Computed values

MS2 predicts that Ag₂ClF in P4/mmm, no. 123 has an effective mass of electrons of 0.34 m0.
SevenNet-l3i5 (machine-learned potential) predicts that WMoN₂ (tungsten molybdenum nitride) in Pmm2, no. 25 has a shear modulus (VRH average) of 84.52 GPa, an E_Hill of 234.2 GPa, a ν_VRH of 0.385, an aggregate compressional wave velocity V_P of 6.069 km/s, an aggregate shear-wave velocity V_S of 2.622 km/s and a θ_D from elastic constants of 404.1 K.
CHGNet 0.3.0 (machine-learned potential) predicts that CuGe₃Te₄ in Cmmm, no. 65 (+1.6% [001] uniaxial strain) has an elastic strain energy of 0.412 meV per atom and a uniaxial normal stress (compression negative) of 0.326 GPa.
PBE predicts that an ultrathin sheet of InSbSeTe₂ has an E_form of -0.2 eV/atom.
MS2 predicts that BaPbTi₂O₆ (barium lead titanium oxide) in P4mm, no. 99 (remark: doubtful) has a computed lowest direct bandgap of 2.256 eV.
PBE predicts that VN in P63mc (on the lattice of MoN) has an electronic DOS in a window of about ±0.4 eV centered on the Fermi energy of 0.548 states/eV per atom.
LDA gives CrMnSe₂ (chromium manganese selenide) in P3̄m1, no. 164 (5 GPa) (remark: not the ground state) a magnetic moment per atom of 1.7 μB per atom.
rVV10 predicts that Br₃OPa in C2/m, no. 12 has an E_form of -2.4 eV/atom.
r2SCAN predicts that BaO₆Sb₂ in P3̄1m, no. 162 has an E_form of -2.1 eV/atom.
PBEsol predicts that ZrN (zirconium nitride) in P6₃/mmc, no. 194 ((0001) in-plane biaxial strain of +1.5%) has a softest optical mode frequency at q = 0 (negative if unstable) of 173.6 cm-1.
PBEsol predicts that MnNiO₂ (manganese nickel oxide) in I4₁/amd, no. 141 has an E_form of -1.1 eV/atom.
HSE06@PBE predicts that O₆Si₂Sn in C222, no. 21 has a computed lowest direct bandgap of 5.149 eV.
PBE predicts that rocksalt CrN (remark: not the ground state) has a magnetic moment per atom of 1.4 μB per atom.
PBEsol gives BaCoSO in Cmcm (no spin) a computed VBM–CBM gap of 0.0 eV. As measured, BaCoSO (Cmcm) has a band gap of 1.3 eV (single crystal, 295 K, optical conductivity from reflectance).
PBEsol gives MnNbO₄ (manganese niobium oxide) in P2/c, no. 13 (remark: not the ground state) a magnetic moment per atom of 0.7 μB per atom.
LDA gives Pd₃Ni₅ intermetallic in P2/m, no. 10 a computed VBM–CBM gap of 0.0 eV.